Al$_3$In$_2$P$_4$As (R3m)
functional: PET-OMat-S (machine-learned potential)
Voigt–Reuss–Hill shear modulus: 37.17 GPa
E$_{VRH}$: 94.32 GPa
elastic stiffness constant C$_{11}$: 122.0 GPa
elastic stiffness constant C$_{12}$: 41.81 GPa
elastic stiffness constant C$_{13}$: 36.46 GPa
elastic stiffness constant C$_{33}$: 139.0 GPa

CuF$_3$ (P6$_3$22), -3% biaxial strain in the (10-10) plane
functional: GGA-PBEsol
elastic strain energy: 9.030 meV per atom
average in-plane stress (tensile positive): -4.512 GPa

Al$_4$N$_3$As (R$\bar{3}$m)
functional: SOGGA
E$_{form}$: -0.81 eV per atom

W$_4$NbZr (F$\bar{4}$3m)
functional: PET-OMAD-S (machine-learned potential)
polycrystalline P-wave velocity: 4.840 km/s
speed of sound (shear waves, polycrystal): 2.401 km/s
Debye temperature Θ$_D$ from the average sound velocity: 308.3 K

Ga$_2$Cu$_2$STe$_3$ (C2), +2% biaxial strain in the (001) plane
functional: r2SCAN+SOC
volume: 25.5 Å^3/atom

ZnNa$_4$As$_2$ (R$\bar{3}$m), -1.6% biaxial strain in the (0001) plane
functional: PET-MAD-S 1.6 (machine-learned potential)
elastic strain energy: 2.113 meV per atom
average in-plane stress (tensile positive): -0.839 GPa

Sn$_3$Al$_7$ (C2/m)
functional: GGA-PBEsol
remark: doubtful
DOS near E$_F$ (about ±0.2 eV): 0.414 states/eV per atom

Ru$_3$Ta$_2$Hf (P4/mmm)
functional: r2SCAN meta-GGA
volume: 16.1 Å^3/atom

LaYRu2Ge2Si4 (Amm2)
functional: HSE06 hybrid DFT
bulk modulus B: 125 GPa

Ca$_2$Sr$_2$Rb$_3$CsAs$_4$ (Fmm2), at 1.5 GPa
functional: optB88-vdW
volume: 35.8 Å^3/atom

Cu$_2$Ag$_4$Sc$_2$B (I4/mmm)
functional: GGA-PBEsol
remark: without LO-TO splitting
maximum zone-center phonon frequency (no LO-TO splitting): 525 cm⁻¹

PbSn$_4$SeTe$_4$ (R3m)
functional: HSE12
theoretical band gap: 0.61 eV

WMoSr$_2$O$_6$ (P$\bar{1}$)
functional: HISS
volume: 12.5 Å^3/atom

In$_4$AsBi$_3$ (P$\bar{4}$3m), on the lattice of Ga4AsBi3
functional: r2SCAN+D3(BJ)
theoretical band gap: 0.00 eV

C54 TiSi2 (Fddd), -1.2% uniaxial strain along [001]
functional: SCAN+rVV10
DOS near E$_F$ (about ±0.2 eV): 0.337 states/eV per atom
axial stress under uniaxial loading (tensile positive): -4.805 GPa

CuAu-I-type MnPt, +1.6% uniaxial strain along [001]
functional: HSE06 hybrid DFT
volume: 15.3 Å^3/atom
experiment: unstrained MnPt (P4/mmm): volume 13.79 Å³/atom (diffraction)

AgAlTi$_2$ (P4/mmm)
functional: DFT-LDA
softest optical mode frequency at q = 0 (negative if unstable): 168.7 cm⁻¹

SnHf$_3$Zn$_4$O$_{12}$ (P$\bar{1}$)
functional: MACE-MPA-0 (machine-learned potential)
remark: doubtful: the cell and its end members may not have kept one structure
mixing energy relative to ZnHfO$_3$ and ZnSnO$_3$ in the Pnma structure: 1.303 meV per atom

GaAuTe$_2$ (I$\bar{4}$2d)
functional: AM05
remark: without LO-TO splitting
maximum zone-center phonon frequency (no LO-TO splitting): 205 cm⁻¹

Cu$_2$BaSiS$_4$ (I$\bar{4}$2m), on the lattice of SrCu2SiS4
functional: mTASK
theoretical minimum direct band gap: 2.276 eV

GaAuZr$_2$ (Cmmm)
functional: HSE03
remark: without LO-TO splitting
maximum zone-center phonon frequency (no LO-TO splitting): 232 cm⁻¹

Cd$_3$STe$_2$ (Imm2), -3% biaxial strain in the (001) plane, other dimensions held
functional: HSE06 hybrid DFT
remark: without LO-TO splitting
maximum zone-center phonon frequency (no LO-TO splitting): 283 cm⁻¹

V$_2$Ag$_2$MgBaO$_8$ (P$\bar{3}$)
functional: HSE12s
bulk modulus B: 89 GPa

Zr$_2$S (P6$_3$/mmc)
functional: GGA-PBEsol
DOS near E$_F$ (about ±0.2 eV): 0.432 states/eV per atom
Voigt–Reuss–Hill shear modulus: 63.91 GPa
E$_{VRH}$: 164.5 GPa
elastic stiffness constant C$_{11}$: 186.4 GPa
elastic stiffness constant C$_{12}$: 89.89 GPa
elastic stiffness constant C$_{13}$: 86.72 GPa

AlPdMg$_4$ (I422)
functional: SCAN
volume: 19.3 Å^3/atom

MgBi2O6 (P42/mnm), +1% biaxial strain in the (001) plane
functional: BEEF-vdW
softest optical mode frequency at q = 0 (negative if unstable): 65.19 cm⁻¹

Ga$_2$In$_5$N$_7$ (I$\bar{4}$m2)
functional: GGA-PBEsol
remark: without LO-TO splitting
maximum zone-center phonon frequency (no LO-TO splitting): 610 cm⁻¹

Al$_2$PtHf$_6$ (P$\bar{6}$2m), at 8 GPa
functional: HSE06 hybrid DFT
remark: without LO-TO splitting
maximum zone-center phonon frequency (no LO-TO splitting): 344 cm⁻¹

Hg$_4$CeSr$_3$ (Im$\bar{3}$m)
functional: PET-OMat-S (machine-learned potential)
Voigt–Reuss–Hill shear modulus: 18.65 GPa
E$_{VRH}$: 47.16 GPa
maximum zone-centre phonon frequency ω$_{max}$ of the modelled cell: 115.5 cm⁻¹
mixing energy relative to CeHg and SrHg in the Pm$\bar{3}$m structure: 15.16 meV per atom
Poisson's ratio (Voigt–Reuss–Hill average): 0.264
polycrystalline P-wave velocity: 2.698 km/s

IrWO$_4$ (Cmmm)
functional: mBEEF
theoretical band gap: 0.00 eV

WO$_2$ (P2$_1$/c)
functional: HSE06 hybrid DFT
remark: doubtful
theoretical band gap: 0.49 eV

Pb$_2$TiO$_6$ (P$\bar{3}$1m)
functional: SevenNet-0 (machine-learned potential)
remark: without LO-TO splitting
maximum zone-center phonon frequency (no LO-TO splitting): 630 cm⁻¹